CdHg4S5 [I-4m2] | LDA (remark: without LO-TO splitting) | top zone-centre optical mode: 297 1/cm
ZnAl6SiN8 [Pm] | PBE (remark: without LO-TO splitting) | top zone-centre optical mode: 849 1/cm
BeCdSeS [Pmm2] | SevenNet-l3i5 (machine-learned potential) (remark: without LO-TO splitting) | top zone-centre optical mode: 518 1/cm
CoCu3Al5 [P2/m] | SevenNet-0 (machine-learned potential) (remark: without LO-TO splitting) | top zone-centre optical mode: 391 1/cm
HgZn2SeTe2 [P3m1] | PBEsol+D3(BJ) (remark: without LO-TO splitting) | top zone-centre optical mode: 239 1/cm
zinc-blende BP, +2.4% biaxial strain parallel to (110) | PBEsol (remark: without LO-TO splitting) | top zone-centre optical mode: 792 1/cm; vs expt.: unstrained BP (zinc blende, F-43m): highest zone-centre phonon = 794 cm⁻¹ (300 K, Raman scattering)
Be3GaPBi2 [P-6m2] | PET-MAD-S 1.6 (machine-learned potential) (remark: without LO-TO splitting) | top zone-centre optical mode: 592 1/cm
Hf4TiWSi2O16 [P-4m2] | PET-OMat-S (machine-learned potential) (remark: without LO-TO splitting) | top zone-centre optical mode: 979 1/cm
antifluorite Na2O, uniaxial strain ε = +2.4% along [111] | r2SCAN (remark: without LO-TO splitting) | top zone-centre optical mode: 302 1/cm
RbHg2AsSe [I-4m2] | PET-OMAD-S+D3(BJ) (machine-learned potential) (remark: without LO-TO splitting) | top zone-centre optical mode: 201 1/cm
Li2TeO3 [Cc] | LDA (remark: without LO-TO splitting) | top zone-centre optical mode: 715 1/cm
4H-SiC | PBE (remark: without LO-TO splitting) | top zone-centre optical mode: 894 1/cm; vs expt.: SiC (3-layer polytype, F-43m): highest zone-centre phonon = 795 cm⁻¹ (Raman)